{"compound": "CdI2-type PtO2", "method": "rVV10", "lowest optical phonon at the zone centre (negative if imaginary) [cm⁻¹]": 483.5}
{"compound": "ZnCdRb2F6", "space_group": "Fm-3m", "method": "PET-MAD-S 1.6 (machine-learned potential)", "shear modulus (Hill average) [GPa]": 31.66, "Young's modulus (Hill average) [GPa]": 82.89, "elastic constant C11 [GPa]": 125.8, "elastic constant C12 [GPa]": 45.72, "elastic constant C44 [GPa]": 27.03, "Poisson's ratio (Hill average)": 0.309}
{"compound": "Mg2K2SbP", "space_group": "P4mm", "system": "1 + 1 superlattice", "method": "PBEsol", "remark": "doubtful", "static dielectric constant": 12}
{"compound": "Hg3Cd2MgTe6", "space_group": "P3m1", "method": "r²SCAN", "volume [Å³/atom]": 35}
{"compound": "Sn4GeTe5", "space_group": "R-3m", "method": "r²SCAN", "remark": "without LO-TO splitting", "highest zone-center phonon [cm-1]": 142}
{"compound": "ScRbSbH", "space_group": "P3m1", "method": "SevenNet-0+D3(BJ) (machine-learned potential)", "elastic constant C44 [GPa]": 11.05, "Poisson's ratio (Hill average)": 0.351, "longitudinal speed of sound in a polycrystal [km/s]": 2.994, "transverse speed of sound in a polycrystal [km/s]": 1.433, "elastic Debye temperature [K]": 154.8}
{"compound": "HfYN", "space_group": "P-6m2", "method": "PBEsol", "lowest optical phonon at the zone centre (negative if imaginary) [cm⁻¹]": 51.44}
{"compound": "Mg2SnK2Te4", "space_group": "C2/m", "method": "LDA", "remark": "doubtful", "hole mass (harmonic mean over directions) [m_e]": 0.577}
{"compound": "SnIn2STe2", "space_group": "P3m1", "method": "optB88-vdW", "formation energy [eV/atom]": -0.4}
{"compound": "MgY2Li", "space_group": "P4mm", "method": "LDA+SOC", "density of states within about 0.2 eV of the Fermi level [states/eV per atom]": 1.226}
{"compound": "CdPb4Te2Se3", "space_group": "Cm", "method": "B1WC", "remark": "doubtful: it includes the strain energy of another functional's geometry", "energy of mixing from Pb4CdTe5 and Pb4CdSe5 in the I4/m structure [meV/atom]": 20.54}
{"compound": "Ba3Fe2PbO9", "space_group": "P-3m1", "method": "mBEEF", "remark": "not the ground state; doubtful: it includes the strain energy of another functional's geometry", "formation energy [eV/atom]": -2.1}
{"compound": "Ba2MgSb2", "space_group": "Cmc21", "method": "LDA", "remark": "doubtful: it includes the strain energy of another functional's geometry", "formation energy [eV/atom]": -1.0}
{"compound": "Ga4NPAs2", "space_group": "Pm", "method": "GFN1-xTB (tight binding)", "volume [Å³/atom]": 21}
{"compound": "Ca2AgAu", "space_group": "Amm2", "method": "PBEsol", "Poisson's ratio (Hill average)": 0.318, "longitudinal speed of sound in a polycrystal [km/s]": 3.359, "transverse speed of sound in a polycrystal [km/s]": 1.735, "elastic Debye temperature [K]": 197.7}
{"compound": "YCu4In", "space_group": "F-43m", "method": "rMS-RPBEl", "theoretical band gap [eV]": 0.0}
{"compound": "Ag2Te2Se", "space_group": "C2/m", "system": "+1.2% shear strain between [100] and [010]", "method": "PBEsol", "remark": "without LO-TO splitting", "highest zone-center phonon [cm-1]": 169}
{"compound": "TiHf2S2Se4", "space_group": "P-3m1", "method": "LDA", "density of states within about 0.2 eV of the Fermi level [states/eV per atom]": 0.199}
{"compound": "Al6As5Sb", "space_group": "P3m1", "system": "+3% biaxial strain in the (0001) plane", "method": "r²SCAN", "energy relative to the unstrained cell [meV/atom]": 20.35, "mean in-plane stress, positive in tension [GPa]": 4.343}
{"compound": "AlCoMn", "space_group": "P4/nmm", "method": "PBEsol", "remark": "without LO-TO splitting", "highest zone-center phonon [cm-1]": 361}
{"compound": "L10 AlMn", "system": "-1.6% biaxial strain in the (110) plane", "method": "HSE03", "remark": "doubtful; without LO-TO splitting", "highest zone-center phonon [cm-1]": 278}
{"compound": "Cd2Si2PAs3", "space_group": "C2", "method": "r²SCAN", "theoretical band gap [eV]": 1.4}
{"compound": "CaF2", "space_group": "Fm-3m", "system": "-0.75% uniaxial strain along [110]", "method": "r²SCAN", "density [g/cm³]": 3.232, "mean distance to the nearest neighbour [Å]": 2.347, "shortest distance from Ca to its first shell of neighbours [Å]": 2.347, "longest distance from Ca to its first shell of neighbours [Å]": 2.359, "mean transverse strain [%]": 0.234, "expt.": "unstrained CaF2 (fluorite, Fm-3m): density = 3.2 g/cm³ (specific gravity)"}
{"compound": "MoF3", "space_group": "R-3c", "method": "r²SCAN", "remark": "not the ground state", "lowest optical phonon at the zone centre (negative if imaginary) [cm⁻¹]": 126.3}
{"compound": "Pb2AgBr5", "space_group": "C2/c", "system": "at 1 GPa", "method": "PBEsol", "lowest optical phonon at the zone centre (negative if imaginary) [cm⁻¹]": 21.01, "mean electronic relative permittivity": 6.746, "long-wavelength refractive index (mean over directions)": 2.597}
{"compound": "rock-salt InN", "space_group": "Fm-3m", "system": "-2.4% biaxial strain in the (110) plane", "method": "HSE06", "density [g/cm³]": 8.857, "mean distance to the nearest neighbour [Å]": 2.264, "shortest distance from In to its first shell of neighbours [Å]": 2.264, "longest distance from In to its first shell of neighbours [Å]": 2.311, "strain normal to the (110) plane [%]": 1.619, "expt.": "unstrained InN (P63mc): density = 6.89 g/cm³ (298 K, Archimedean displacement)"}
{"compound": "TiWS2Se2", "space_group": "P3m1", "method": "PBEsol+DMFT", "largest lasting moment of a d shell in the paramagnet [μB]": 0.075, "largest instantaneous moment of a d shell [μB]": 1.484, "mass enhancement of the quasiparticles": 1.083}
{"compound": "Zn2GeO4", "space_group": "Cmmm", "method": "optB88-vdW", "volume [Å³/atom]": 11, "expt.": "Zn2GeO4 (R-3): volume = 13.41 Å³/atom (diffraction)"}
{"compound": "InZnAuY", "space_group": "F-43m", "method": "r2SCAN+rVV10", "formation energy [eV/atom]": -0.6}
{"compound": "Ti4TaCo3", "space_group": "P4/mmm", "system": "+0.8% uniaxial strain along [110]", "method": "r²SCAN", "remark": "without LO-TO splitting", "highest zone-center phonon [cm-1]": 322}
{"compound": "GeV2C2Sn", "space_group": "P3m1", "method": "PBEsol", "remark": "without LO-TO splitting", "highest zone-center phonon [cm-1]": 603}
{"compound": "GeSc2SeTe3", "space_group": "R3m", "method": "vdW-DF2", "theoretical band gap [eV]": 0.2}